{"formula": "F6K2MgNi", "sg": "P4/mmm", "xc": "r2SCAN+U", "maximum on-site magnetic moment [μ_B]": 1.74, "Js [T]": 0.00, "lowest energy among non-FM spin configurations, referenced to FM [meV per magnetic atom]": -50}
{"formula": "BiO2 (dibismuth tetroxide)", "sg": "C2/c", "xc": "r²SCAN", "electron effective mass for density of states calculations [mₑ]": 1.08, "hole DOS mass [mₑ]": 6.82, "r2SCAN-calculated average mh* [mₑ]": 2.41, "smallest vertical gap to the next band up among states near the conduction band edge [eV]": 0.87, "m*e along the lightest axis [mₑ]": 0.42, "m*e along the heaviest axis [mₑ]": 1.17}
{"formula": "Rh7In", "sg": "Fm-3m", "xc": "r2SCAN, from the Fermi surface", "average unscreened plasma frequency [eV]": 7.20}
{"formula": "Ag16RhS16Sn7Te8", "sg": "P1", "xc": "r2SCAN+rVV10", "net magnetization [μB per atom]": 0.0}
{"formula": "O5Ti2Y", "sg": "Pmn21", "xc": "r2SCAN+U", "net magnetization [μB per atom]": 0.0}
{"formula": "AlIr3Sc2", "sg": "Cmmm", "case": "(131)-oriented surface", "xc": "r²SCAN", "surface formation energy [J/m2]": 2.0}
{"formula": "calcium ferrite-type magnesium aluminium oxide", "sg": "Pnma", "case": "(001)-oriented surface", "xc": "r²SCAN", "ionization energy [eV]": 7.2}
{"formula": "CoGeMn2", "sg": "Imm2", "xc": "r²SCAN", "shear modulus μ [GPa]": 44, "Young's modulus [GPa]": 117}
{"formula": "Cu3S2TaTe2", "sg": "Cmm2", "case": "(110)-oriented surface", "xc": "r²SCAN", "ionization energy [eV]": 4.6}
{"formula": "Ag2GeHgS2Te2", "sg": "C2", "xc": "an optimally tuned hybrid (PBE-based)", "tuned short-range Hartree–Fock exchange fraction [%]": 27.7, "Wannier spread Ω of the orbital used for tuning [Å²]": 3.36}
{"formula": "alpha-tetraphosphorus pentasulfide", "xc": "r2SCAN+rVV10", "formation enthalpy [eV atom⁻¹]": -0.2, "measured": "formation enthalpy -72.8 kcal/mol (298 K)"}
{"formula": "Au2GeHgSe2Te2", "sg": "C2", "xc": "HSE06+D3", "computed lowest direct bandgap [eV]": 1.75, "computed Eg^SOC [eV]": 1.45, "volumetric mass density [g/cm3]": 8.55, "E_hull (compound itself excluded from the hull) [meV atom⁻¹]": 108}
{"formula": "C4TaV5", "sg": "C2/m", "xc": "r²SCAN", "mean atomic volume [Å^3/atom]": 11}
{"formula": "Pd3SbSn2", "sg": "Cmcm", "xc": "r2SCAN+rVV10", "shear modulus μ [GPa]": 32, "Young's modulus [GPa]": 87}
{"formula": "orthorhombic dysprosium orthochromite", "xc": "r²SCAN", "B0 [GPa]": 212}
{"formula": "ZrCuGe", "sg": "Pnma", "xc": "r²SCAN", "volumetric mass density [g/cm3]": 7.81, "E_hull (compound itself excluded from the hull) [meV atom⁻¹]": -39, "crystal binding energy relative to isolated atoms [eV atom⁻¹]": 5.12, "N(EF) [per eV per atom]": 0.40}
{"formula": "Ba5Co4MnO14", "sg": "P21", "xc": "r2SCAN+U", "B0 [GPa]": 108}
{"formula": "Ba12O48PtSr4Ti15", "sg": "Cm", "xc": "r2SCANh", "computed electronic band gap [eV]": 3.3}
{"formula": "RbVO3 (rubidium metavanadate)", "sg": "Pbcm", "xc": "r²SCAN", "mean atomic volume [Å^3/atom]": 17, "measured": "volume 17.18 Å³/atom (diffraction)"}
{"formula": "Hf2N3Ti2", "sg": "C2/m", "case": "(001)-oriented surface", "xc": "r²SCAN", "electron work function [eV]": 3.5}
{"formula": "AgBaSe3Y", "sg": "Cmcm", "case": "neutral vacancy on the silver sublattice", "xc": "r2SCAN+rVV10", "vacancy-induced Δμ_tot [μ_B]": 0.00}
{"formula": "La2MgNiO6", "sg": "R-3", "xc": "HSE06", "mean atomic volume [Å^3/atom]": 11}
{"formula": "PbFCl-type barium fluoride chloride", "xc": "TDDFT on the F centre (PBE0, in an embedded cluster)", "average TD-DFT excitation energy of the F-center absorption band [eV]": 2.73, "TD-DFT energy of the lowest component of the F-centre absorption band [eV]": 2.56, "F-center band splitting (TDDFT) [eV]": 0.51}
{"formula": "NaZn11", "sg": "I41/amd", "xc": "r²SCAN", "formation enthalpy [eV atom⁻¹]": -0.1}
{"formula": "Sr2SiS4", "sg": "P21/m", "case": "(10-1) surface", "xc": "r2SCAN+rVV10", "ionization energy [eV]": 4.7}
{"formula": "FeGaMn", "sg": "Pnma", "xc": "r²SCAN", "mean E_vac for a set of vacancies [eV]": 1.64}
{"formula": "GaNb5Sb2", "sg": "I4/mcm", "case": "(101)-oriented surface", "xc": "r²SCAN", "surface formation energy [J/m2]": 1.7}
{"formula": "B4LaRu4", "sg": "P42/n", "case": "(310)-oriented surface", "xc": "r²SCAN", "surface formation energy [J/m2]": 2.2}
{"formula": "Sr6P3N", "sg": "R-3", "xc": "an optimally tuned hybrid (PBE-based, with a spin-orbit correction)", "computed difference between the minimum direct gap and the fundamental gap with the optimally tuned hybrid functional [eV]": 0.21}
{"formula": "Bi7Ca12Ge12O48Sb", "sg": "R-3", "xc": "r2SCAN, without spin-orbit coupling, at 300 K", "electron effective mass for density of states calculations [mₑ]": 1.20, "hole DOS mass [mₑ]": 4.35}
{"formula": "Gd3O6Y", "sg": "R-3", "xc": "r2SCAN+rVV10", "volumetric mass density [g/cm3]": 7.06, "E_hull (compound itself excluded from the hull) [meV atom⁻¹]": 15, "crystal binding energy relative to isolated atoms [eV atom⁻¹]": 7.23}
{"formula": "SiTa4Te4", "sg": "Pbam", "xc": "r²SCAN", "net magnetization [μB per atom]": 0.0}